Calculated properties

| crystal | space group | method | volume [Å³/atom] | experiment |
|---|---|---|---|---|
| monoclinic Si2GeO6 | No. 5 | PBE | 13.7 | - |
| orthorhombic GeCSi4 | No. 20 | r2SCAN | 16.4 | - |
| tetragonal ZnCaF4 | No. 123 | r2SCAN | 11.8 | ZnCaF4 (I41/a): volume = 13.00 Å³/atom (diffraction) |
| Sn2SeS | P4/mmm | PET-MAD-S 1.6 (machine-learned potential) | 26.1 | - |
| orthorhombic ordered Si0.5Ge0.5 | No. 40 | r2SCAN | 21.3 | - |
| orthorhombic ordered Sn0.125Si0.375Ge0.5 | No. 38 | r2SCAN | 23.0 | - |
| tetragonal CdTeMoO6 | No. 113 | r2SCAN+D3(BJ) | 13.9 | volume = 14.05 Å³/atom (diffraction) |
| C | R-3m | r2SCAN+rVV10 | 9.0 | C (Fd-3m): volume = 5.67 Å³/atom (323 K, diffraction) |